Simulation summary

| Formula | Space group | System | Functional | Result | experiment |
|---|---|---|---|---|---|
| Y4Ag4Se3STe4 | Pm | [001]–[010] shear strain: +3.6% | HSE06 | calculated lowest direct band-gap energy E_dir 2.268 eV; directionally averaged hole effective mass (harmonic mean) 0.655 mₑ; ΔE vs. the undeformed cell 2.479 meV/atom; shear component of the stress tensor 0.810 GPa | - |
| C6Cl2N2S4 | P21/c | at 6 GPa | mBEEF | calculated lowest direct band-gap energy E_dir 0.807 eV | - |
| W2Mo2Se3Te5 | P3m1 | - | LDA | calculated lowest direct band-gap energy E_dir 0.737 eV | - |
| Mg6TiO8 | Fm-3m | under uniaxial strain of +2% in the [001] direction, other dimensions fixed | HSE06 | calculated lowest direct band-gap energy E_dir 5.573 eV; directionally averaged hole effective mass (harmonic mean) 1.892 mₑ; ΔE vs. the undeformed cell 2.972 meV/atom; axial stress under uniaxial loading (tensile positive) 4.613 GPa | - |
| C4H6S4 | P21/c | - | DSH | calculated lowest direct band-gap energy E_dir 2.909 eV | - |
| NiAs-type MgTe | P63/mmc | -1% [1-100] uniaxial strain | GLLB-SC | calculated lowest direct band-gap energy E_dir 3.586 eV | unstrained MgTe (F-43m): band gap = 3.6 eV |
| Li7NbO6 | R3 | - | PBE0 | calculated lowest direct band-gap energy E_dir 6.405 eV | - |
| InGa7Se7S | P3m1 | at 6 GPa | rSCAN | calculated lowest direct band-gap energy E_dir 1.523 eV | - |
| wurtzite InN | P63mc | - | HSE06 | calculated lowest direct band-gap energy E_dir 0.730 eV | band gap = 0.7 eV (wurtzite, 298 K, approximate) |
| SnY4S7 | P-3m1 | - | optPBE-vdW | calculated lowest direct band-gap energy E_dir 1.679 eV | - |
| BaLi4Sb2 | R-3m | [0001]–[11-20] shear strain: +6.75% | evGW0@r²SCAN | calculated lowest direct band-gap energy E_dir 1.921 eV; median of the energy distribution of optical transitions 4.201 eV | - |
| S | P21/c | (100) in-plane biaxial strain of -1.2% | HSE06+D3(BJ) | calculated lowest direct band-gap energy E_dir 3.367 eV | - |
| wurtzite-kesterite Cu2ZnSiS4 | - | -1.5% [100] uniaxial strain | PBEsol | calculated lowest direct band-gap energy E_dir 1.747 eV | unstrained Cu2ZnSiS4 (wurtz-stannite, Pmn21): smallest direct gap = 3.39 eV (single crystal, E perpendicular to c, extrapolated to 0 K, piezoreflectance) |
| GaSbSe | Cm | - | rev-vdW-DF2 | calculated lowest direct band-gap energy E_dir 1.243 eV | - |
| AgZnGaS3 | Cm | - | HSE06 | calculated lowest direct band-gap energy E_dir 1.973 eV | - |
| LuScCu2O2Se2 | P4mm | under uniaxial strain of -4.5% in the [110] direction, other dimensions fixed | HSE06 | calculated lowest direct band-gap energy E_dir 2.567 eV; median of the energy distribution of optical transitions 6.527 eV | - |
| Sr4MgZnSb4 | Cm | (001) in-plane biaxial strain of -0.75% | evGW0@r²SCAN | calculated lowest direct band-gap energy E_dir 1.533 eV | - |
| Rb2TeCl4Br2 | I4/mmm | -1.6% uniaxial strain along [110] | GLLB-SC | calculated lowest direct band-gap energy E_dir 3.931 eV | - |
| K3Na2AuO2Te | P-4m2 | (001) in-plane biaxial strain of +1% | RS-DDH+SOC | calculated lowest direct band-gap energy E_dir 3.777 eV | - |
| FrRb2SbTe4 | I-42m | - | DSH | calculated lowest direct band-gap energy E_dir 2.138 eV | - |
| ZrSnS2Se2 | Cm | - | r²SCANh | calculated lowest direct band-gap energy E_dir 0.738 eV | - |
| Cu6V2S4TeSe3 | Cm | -0.5% biaxial strain in the (001) plane | PBEsol | calculated lowest direct band-gap energy E_dir 0.892 eV | - |
| Mg2TiO4 | P4122 | - | HSE06 | calculated lowest direct band-gap energy E_dir 5.289 eV | - |
| Sr4Hf3O10 | I4/mmm | - | TASK | calculated lowest direct band-gap energy E_dir 5.334 eV | - |